Simulation summary

Q: What does HSE12 give for MnFe5Cd4 in P4/mmm, tetragonal (at the lattice parameters of MnFe5Ga4)?
A: The magnetic moment is 1.60 μB per atom.

Task: estimate the MEAM (force field) result for MnCo7 in Fm-3m.
Answer: modulus of rigidity (Hill average) 80.26 GPa, Hill-averaged Young's modulus 211.5 GPa, single-crystal elastic constant C11 271.3 GPa, single-crystal elastic constant C12 153.9 GPa, single-crystal elastic constant C44 98.99 GPa and Poisson's ratio (Hill) 0.317

Task: estimate the DFT-PBEsol result for ScTiNi in Pnma, orthorhombic.
Answer: bulk modulus B0 114 GPa

Q: What does DFT-r2SCAN give for KZnAs in P6_3/mmc, hexagonal (at the lattice parameters of RbZnAs)?
A: The me* is 0.07 m_e.

Q: What does DFT-r2SCAN give for CaInZnSi2 in I-4m2, tetragonal?
A: The crystal density is 4.388 g/cc, the mean nearest-neighbour distance is 2.677 Å, the unit cell dimension a is 4.560 Å, the unit-cell parameter c is 10.06 Å and the average of the 4 shortest interatomic distances from the In site is 2.644 Å.

Q: What does vdW-DF-cx give for Mo3WSe12 in Cm, monoclinic (remark: doubtful: the gap is so narrow that the bands may be crossed or inverted)?
A: The theoretical Eg^dir is 0.274 eV.

Q: What does DFT-r2SCAN give for La2Pd4Pt2Al in C2/m, monoclinic (+3.6% uniaxial deformation along [001], cell otherwise fixed)?
A: The mean nearest-neighbour distance is 2.654 Å, the shortest Pt nearest-neighbour distance is 2.525 Å and the d_max from Pt to its first coordination shell is 2.525 Å.

Q: What does HSE06+D3(BJ) give for stibnite Sb2S3 in Pnma (-1.5% uniaxial strain along [001])?
A: The theoretical Eg^dir is 1.920 eV.
When unstrained Sb2S3 (Pnma) is measured, the smallest direct gap is 1.72 eV (single crystal, optical absorption).

Task: estimate the DFT-HSE06 result for SrCaN4 in C2, monoclinic (at a pressure of 4 GPa).
Answer: density of states within about 0.2 eV of the Fermi energy 0.376 states/eV per atom

Task: estimate the PET-OMAD-S+D3(BJ) (machine-learned potential) result for CBrN in P4/nmm, tetragonal.
Answer: lowest zone-center optical phonon frequency (negative if imaginary) 59.46 cm^-1

Task: estimate the r2SCAN+D4+SOC result for HgCu5 in P4/mmm, tetragonal.
Answer: density of states within about 0.2 eV of the Fermi energy 0.284 states/eV per atom and relative energy E_rel (reference: P-62m structure) 1.70 meV/atom

Q: What does PET-OMAD-S (machine-learned potential) give for Bi2Te3 in R-3m, rhombohedral?
A: The cell volume per atom is 32.3 Å3/atom.
When it is measured, the volume is 33.95 Å³/atom (diffraction).

Q: What does DFT-PBEsol give for Sc3FeSn in Pm-3m, cubic?
A: The density of states within about 0.2 eV of the Fermi energy is 0.722 states/eV per atom.

Q: What does PET-OMat-S (machine-learned potential) give for Nb4Ge4BiSb3 in I4mm, tetragonal?
A: The enthalpy of formation is -0.27 eV/atom.

Q: What does DFT-r2SCAN give for CdGeAs2 in P-4m2?
A: The cell volume per atom is 25.4 Å3/atom.

Task: estimate the DFT (LDA) result for an atomically thin sheet of Ga2Si2P3Br3 (remark: doubtful).
Answer: ionisation energy 6.00 eV

Task: estimate the QSGW result for La2AlInO6 in R-3, rhombohedral.
Answer: theoretical bandgap 7.10 eV

Task: estimate the PBEsol+DMFT result for TiWAl10 in P312, trigonal.
Answer: maximum dynamically screened moment of a d shell in the paramagnetic state 0.412 μ_B, max. d-shell μ_inst 1.695 μ_B and quasiparticle mass renormalization 1.181

Task: estimate the DFT-PBEsol result for Ga3B3As4Bi2 in P3m1, trigonal (uniaxial strain ε = +1.5% along [11-20]).
Answer: cell volume per atom 20.7 Å3/atom

Task: estimate the TM result for LaMn2Si2C in P4/mmm (spins alternating (001) planes).
Answer: density of states within about 0.4 eV of the Fermi energy 0.610 states/eV per atom and largest on-site spin moment 0.595 μ_B

Q: What does PET-OMat-S (machine-learned potential) give for Co2Pd2Ni3 in Imm2, orthorhombic?
A: The enthalpy of formation is 0.04 eV/atom.

Task: estimate the r2SCAN+D3(BJ) result for C4H5N3O5 in P-1, triclinic ((001)-plane biaxial strain: +1.5%).
Answer: cell volume per atom 9.5 Å3/atom
When unstrained C4H5N3O5 (P-1) is measured, the volume is 9.84 Å³/atom (170 K, diffraction).

Q: What does EAM (force field) give for W5Co in Cmmm?
A: The cell volume per atom is 15.4 Å3/atom.

Task: estimate the DFT-PBEsol result for cubic perovskite SrNbO3 in Pm-3m, cubic.
Answer: density of states within about 0.2 eV of the Fermi energy 0.235 states/eV per atom

Task: estimate the vdW-DF-cx result for Ru5Au in P4/mmm, tetragonal (at the lattice parameters of Pt5Au).
Answer: theoretical bandgap 0.00 eV

Q: What does DFT-PBEsol give for UBi2O6 in P-3m1 (+1.5% biaxial strain in the (0001) plane)?
A: The ε(0) is 43.0.

Q: What does v2-sregTM give for Y3Rh2PdIn3 in P-62m, hexagonal?
A: The density of states within about 0.2 eV of the Fermi energy is 0.603 states/eV per atom.

Task: estimate the PET-OMat-S (machine-learned potential) result for Zr2CdC in P6_3/mmc, hexagonal.
Answer: bulk modulus B0 98 GPa

Task: estimate the MACE-MPA-0 (machine-learned potential) result for Ba4Au2O in P2_1/m, monoclinic.
Answer: lowest zone-center optical phonon frequency (negative if imaginary) 10.17 cm^-1

Task: estimate the DFT-r2SCAN result for CuAgSb2S4 in Pmn2_1, orthorhombic.
Answer: me* 0.37 m_e

Q: What does MACE-MPA-0 (machine-learned potential) give for Na2NiO2 in Immm, orthorhombic ((100)-plane biaxial strain: -1%)?
A: The elastic strain energy is 1.047 meV/atom and the ⟨σ∥⟩ (tension positive) is -1.266 GPa.

Q: What does SevenNet-l3i5 (machine-learned potential) give for Nb3MoN3 in Immm, orthorhombic?
A: The enthalpy of formation is -0.77 eV/atom.